Computed values

Task: estimate the PBEsol result for PbCdSn2Sb4 (I-4, tetragonal) (remark: without LO-TO splitting).
Answer: maximum zone-center phonon frequency (no LO-TO splitting) 166 1/cm

Q: What does r2SCAN give for Au6LiAg (Cmmm, orthorhombic) (+1.5% uniaxial strain along [010], other dimensions held) (remark: without LO-TO splitting)?
A: The maximum zone-center phonon frequency (no LO-TO splitting) is 262 1/cm.

Q: What does sX-LDA give for NaYS2 (sodium yttrium sulfide) (P-3m1, trigonal)?
A: The calculated VBM–CBM gap is 2.75 eV.
When NaYS2 (R-3m) is measured, the band gap is 4.01 eV (doped, band edge in photoluminescence excitation).

Q: What does PBEsol give for V5Pd (Cmmm, orthorhombic) (-2.25% uniaxial strain along [001], other dimensions held) (remark: without LO-TO splitting)?
A: The maximum zone-center phonon frequency (no LO-TO splitting) is 301 1/cm.

Q: What does PBEsol give for Cs2Ag2TiS4 (C222, orthorhombic)?
A: The directionally averaged hole effective mass (harmonic mean) is 0.819 m_e, the Hill shear modulus is 16.23 GPa, the Young's modulus E in the Hill approximation is 40.90 GPa, the ν_VRH is 0.260 and the longitudinal wave speed cL in a polycrystal is 3.322 km s⁻¹.

Task: estimate the HSE06 result for RbMg4Sb3 (P4/mmm, tetragonal) (at 8 GPa).
Answer: calculated smallest direct gap 0.881 eV

Q: What does PBEsol+D3 give for KAgO2 (C2/m, monoclinic) (remark: doubtful: it relaxed to a cell whose proportions differ from the given one's by over 8%)?
A: The shear sound speed (polycrystalline) is 2.200 km s⁻¹ and the Debye temperature derived from elastic moduli is 295.3 K.

Q: What does r²SCAN+rVV10 give for HfSnSSe3 (P3m1, trigonal) (at 1.5 GPa)?
A: The unit-cell parameter a is 3.731 Å, the cell parameter along the c axis is 11.96 Å, the ρ_calc is 6.521 g/cm³, the average nearest-neighbor distance is 2.636 Å and the mean Hf-site bond distance (CN = 6) is 2.611 Å.

Q: What does r2SCAN give for TiAl3-type NbGa3?
A: The calculated VBM–CBM gap is 0.00 eV.

Task: estimate the HSE06+D3(BJ) result for γ-indium monoselenide (R3m, rhombohedral).
Answer: calculated smallest direct gap 1.162 eV
As measured, it has a smallest direct gap of 1.35 eV (rhombohedral).

Q: What does PET-OMat-S (machine-learned potential) give for Ba2ZrPtO6 (Fm-3m, cubic)?
A: The incompressibility is 157 GPa.

Q: What does SevenNet-l3i5 (machine-learned potential) give for VGeW (I4mm, tetragonal)?
A: The formation energy is -0.12 eV per atom.

Task: estimate the PBEsol result for CoPt2Ni (P4/mmm).
Answer: formation energy -0.07 eV per atom

Task: estimate the PBEsol result for V3WSi2C2 (P3m1, trigonal) (remark: without LO-TO splitting).
Answer: maximum zone-center phonon frequency (no LO-TO splitting) 672 1/cm

Q: What does r²SCAN+rVV10 give for PtPdGeSi (Pmn21)?
A: The DOS near EF (about ±0.2 eV) is 0.241 states/eV per atom.

Task: estimate the PBEsol0 result for K2PoI6 (I4/m, tetragonal).
Answer: calculated VBM–CBM gap 3.05 eV